First-principles data

Calculations on TiTa₂W₅ [I4/mmm, no. 139] with mBEEF yield an average DOS within approximately ±0.2 eV of the Fermi level of 0.758 states/eV per atom.

With r2SCANh, we obtain for BaAgBiSe₃ [P2₁/m, no. 11] a calculated minimum direct band gap of 1.687 eV.

With LDA, we obtain for Sn₂ZnO₂Cl₂ [C2/m, no. 12] an effective mass of electrons of 0.44 m0.

As measured, unstrained ZnO (P63mc) has a volume of 11.80 Å³/atom (diffraction). Calculations on wurtzite ZnO [P6₃mc, no. 186] (-0.8% isotropic strain within the (101̄0) plane) with Tersoff (force field) yield an average volume per atom of 11.7 Å³ per atom.

With evGW@r2SCAN, we obtain for orthorhombic Cd₂SnO₄ a calculated minimum direct band gap of 2.046 eV.

With GGA-PBEsol, we obtain for V₂MoO₈ [Cmm2, no. 35] (under uniaxial strain of -0.75% in the [010] direction) an E_strain of 0.530 meV/atom and an applied uniaxial stress (σ > 0 for tension) of -1.725 GPa.

With PBEsol+DMFT, we obtain for Ta₂Rh [I4/mcm, no. 140] a largest long-lived d-shell local moment in the paramagnetic state of 0.000 Bohr magnetons, a largest instantaneous d-shell moment m_inst of 1.255 Bohr magnetons and an effective mass enhancement of 1.011.

Calculations on Co₃CuAl₂ [P4mm, no. 99] with MACE-MPA-0 (machine-learned potential) (remark: without LO-TO splitting) yield a highest phonon wavenumber at q = 0 (without LO–TO splitting) of 292 cm^-1.

Calculations on Zr4Se3S [I4mm] with GGA-PBEsol yield an average DOS within approximately ±0.4 eV of the Fermi level of 0.603 states/eV per atom, an ω_max(Γ) of the simulation cell of 286.1 cm^-1 and a ΔE_mix vs. P4/nmm ZrS and P4/nmm ZrSe of 16.30 meV/atom.

With GGA-PBEsol, we obtain for InAlSb2 [P-4m2] (+1.6% biaxial strain in the (001) plane, other dimensions held) an E_strain of 5.300 meV/atom and a ⟨σ∥⟩ (tension positive) of 1.613 GPa.

With GGA-PBEsol, we obtain for V₃C₂N [Immm, no. 71] a calculated Eg of 0.00 eV.

With mBEEF, we obtain for RuGe2 [C2/m] a calculated Eg of 0.00 eV.

With HSE12s, we obtain for hcp Au [P6₃/mmc, no. 194] (ε = +1% along [112̄0], all other strain components zero) (remark: without LO-TO splitting) a highest phonon wavenumber at q = 0 (without LO–TO splitting) of 139 cm^-1.

With GGA-PBEsol, we obtain for Sc₃Ir₂Cu [Cmmm, no. 65] an average DOS within approximately ±0.2 eV of the Fermi level of 0.528 states/eV per atom, a polycrystalline shear modulus in the Voigt-Reuss-Hill approximation of 61.59 GPa, a Hill-averaged Young's modulus of 162.4 GPa, an unscreened plasma energy averaged over polarisation directions of 5.017 eV, a direction-averaged ρλ of 11.01 10⁻¹⁶ Ω m² and a ν (Hill average) of 0.318.

Calculations on Sn₃Ge₂Si [Imm2, no. 44] with PET-MAD-S 1.6 (machine-learned potential) yield a frequency of the lowest Γ-point optical mode (negative values denote imaginary frequencies) of 60.49 cm^-1, an average lattice thermal conductivity at 300 K of 18.24 W/mK and a mean phonon thermal conductivity κph at 300 K, excluding phonon-isotope scattering of 19.79 W/mK.

With LDA, we obtain for Li2BeSi [F-43m] (remark: doubtful: the gap is so narrow that the bands may be inverted) a hole effective mass (harmonic mean over directions) of 0.116 m0.

Calculations on ZnMoPt₆ [P4/mmm, no. 123] with r²SCAN yield a calculated Eg of 0.00 eV.

With mBJ, we obtain for ScAuO2 [R-3m] a hole effective mass (harmonic mean over directions) of 0.504 m0.

Calculations on TaOCl₂Br [C2/m, no. 12] with PET-OMAD-S+D3(BJ) (machine-learned potential) (remark: without LO-TO splitting) yield a highest phonon wavenumber at q = 0 (without LO–TO splitting) of 517 cm^-1.

With mBEEF, we obtain for AcZn₂VN₄ [I4̄2m, no. 121] (under uniaxial strain of +2% in the [001] direction) a calculated minimum direct band gap of 1.850 eV.

With optB86b-vdW, we obtain for NbPd₄ [I4/m, no. 87] an average DOS within approximately ±0.2 eV of the Fermi level of 0.779 states/eV per atom.

With WC, we obtain for IrRuO₄ [Cmmm, no. 65] (1:1 superlattice) (remark: doubtful: it includes the strain energy of another functional's geometry) an E_form of -1.01 eV atom⁻¹.

Calculations on MgAu₂F₈ [C2/m, no. 12] (-4.5% isotropic strain within the (001) plane) with HSE06+D3(BJ) yield a calculated Eg of 4.15 eV.

With BEEF-vdW, we obtain for BaHfV₂O₈ [P3̄m1, no. 164] a calculated minimum direct band gap of 3.003 eV.

With HSE, we obtain for SnS₂ [Fd3̄m, no. 227] (ε = -3.6% along [001], all other strain components zero) a mean nearest-neighbour distance of 2.530 Å, a d_min(Sn–first shell) of 2.530 Å and a longest center-to-vertex distance in the Sn coordination polyhedron of 2.564 Å.

Calculations on Cu₂CdGeSe₂S₂ [P1, no. 1] with MACE-MPA-0 (machine-learned potential) yield a frequency of the lowest Γ-point optical mode (negative values denote imaginary frequencies) of 61.11 cm^-1.

With DSH, we obtain for Ca4GeS5 [I4] a calculated Eg of 3.21 eV.

With PET-OMat-S (machine-learned potential), we obtain for Hg₃In₃AsP₂Se₃ [Cm, no. 8] a polycrystalline shear modulus in the Voigt-Reuss-Hill approximation of 20.90 GPa, a Hill-averaged Young's modulus of 54.46 GPa, an ω_max(Γ) of the simulation cell of 303.4 cm^-1, a ΔE_mix vs. R3m HgInAsSe and R3m HgInPSe of 0.376 meV/atom, a ν (Hill average) of 0.303 and a polycrystalline longitudinal elastic wave velocity vl of 3.425 km s⁻¹.

With PBEsol0, we obtain for Ag₂MgGeTe₄ [I4̄, no. 82] a calculated minimum direct band gap of 1.766 eV.

With HSE, we obtain for GeClF [Pnma, no. 62] a calculated Eg of 3.90 eV.

Calculations on Pt₂S₃Te [P3m1, no. 156] (+1.5% isotropic strain within the (0001) plane) with HSE06+D3(BJ) yield an average DOS within approximately ±0.2 eV of the Fermi level of 0.134 states/eV per atom, an E_strain of 5.888 meV/atom and a ⟨σ∥⟩ (tension positive) of 3.435 GPa.

Calculations on Ba2CoGa [R3m] with SevenNet-l3i5 (machine-learned potential) (remark: without LO-TO splitting) yield a highest phonon wavenumber at q = 0 (without LO–TO splitting) of 199 cm^-1.